Calculated properties

BaSb2O6 (space group P-31m), ion: Cu, by: interstitial, directions: 1
functional: r2SCAN (on a learned potential's structures, which DFT didn't relax again where its forces were small, with any size correction from that potential's own relaxations)
interstitial Cu migration barrier along the lowest-energy path: 0.598 eV

BaAl2O4 (space group P21/c)
functional: DFT-r2SCAN
G: 43 GPa
E-modulus: 113 GPa

LaCuOSe (lanthanum copper oxyselenide) (space group P4/nmm, tetragonal)
functional: r2SCAN+U ΔSCF, scaled to measurement
est. first 4f-to-5d transition energy of Ce(III) in absorption: 2.79 eV

MgGa2Te2Se2 (space group C2, monoclinic)
functional: HSEsol
computed direct band gap: 2.34 eV
computed band gap with SOC: 2.17 eV
ρ: 4.86 g/cm3
E_compound − E_competing phases: 31 meV atom⁻¹

Ti2Ni3Zn (space group P-3m1, trigonal)
functional: DFT-r2SCAN
V/N: 12.7 A^3/atom

ordered BeCdSn2Sb0.125P3.875 (10-1) surface (space group P1, triclinic)
functional: DFT-r2SCAN
specific surface energy: 0.80 J m-2

CdI2-type VI2 (space group P-3m1)
functional: r2SCAN+rVV10
V/N: 31.9 A^3/atom

Y2MgO (10-17) surface (space group R-3m, rhombohedral)
functional: DFT-r2SCAN
specific surface energy: 0.97 J m-2

Y3GaO6 (space group Cmc21)
functional: an optimally tuned hybrid with spin-orbit coupling
computed bandgap: 6.34 eV
experiment: band gap 5.49 eV (powder, UV-visible absorption)

BiPd2Te2 (space group P63/mmc)
functional: DFT-r2SCAN
G: 17 GPa
E-modulus: 46 GPa

Ca4Zr3V8WO32 (space group Cm, monoclinic)
functional: DFT-r2SCAN
ρ: 4.27 g/cm3
E_compound − E_competing phases: 60 meV atom⁻¹
atomisation energy per atom: 6.30 eV per atom

TiPt5Ga (space group P4/mmm, tetragonal)
functional: r2SCAN with the RPA's correction
average vacancy-set energy with RPA correction: 1.84 eV

In3SbS2 (011) surface (space group Immm, orthorhombic)
functional: DFT-r2SCAN
remark: on (011), O next to In, H to S
dissociative adsorption barrier of gas-phase H2O (r2SCAN): 0.45 eV
r2SCAN final-state (FS) energy of H2O split into neighbouring adsorbates: 0.21 eV

Cs8In2O7 (110) surface (space group P2_1/c, monoclinic)
functional: DFT-r2SCAN
remark: may be polar
specific surface energy: 0.35 J m-2

Zr4NbC5 (space group I4/mmm, tetragonal)
functional: DFT-r2SCAN
surface energy γ of the lowest-energy face in its most stable termination at the carbon-rich limit: 1.57 J m-2
work function of the most stable termination of the lowest-energy surface in the C-rich limit: 3.69 eV

Sc2ZrN3 (space group Immm, orthorhombic)
functional: r2SCAN+rVV10
ρ: 5.37 g/cm3
E_compound − E_competing phases: -1 meV atom⁻¹
atomisation energy per atom: 7.02 eV per atom
electronic DOS g(EF): 0.19 per eV per atom

NiGaAlO4 (space group Imma, orthorhombic)
functional: DFT-r2SCAN
formation energy from the elements: -2.30 eV per atom

tetragonal Nb3Si (210) surface
functional: r2SCAN+rVV10
specific surface energy: 2.78 J m-2

LiZnCl3 (space group C2/m, monoclinic)
functional: DFT-HSE06
computed bandgap: 6.09 eV

Ta3W2 (space group I4/mmm, tetragonal)
functional: DFT-r2SCAN
bulk modulus B: 242 GPa
experiment: Ta0.6W0.4 (alloy, Im-3m): bulk modulus 237.9 GPa (298 K, ultrasonic pulse superposition)

Mn9Ga7 (space group P4mm, tetragonal)
functional: DFT-r2SCAN
V/N: 14.1 A^3/atom

InGaSe2 (space group P3m1)
functional: rev-vdW-DF2
computed bandgap: 0.16 eV

Ba16PbCo15O48 (space group P-1, triclinic)
functional: r2SCAN+U
V/N: 13.6 A^3/atom

ordered InAs0.875P0.125 (110) surface (space group F-43m, cubic)
functional: DFT-r2SCAN
adsorption energy of intact CH4 (r²SCAN): -0.10 eV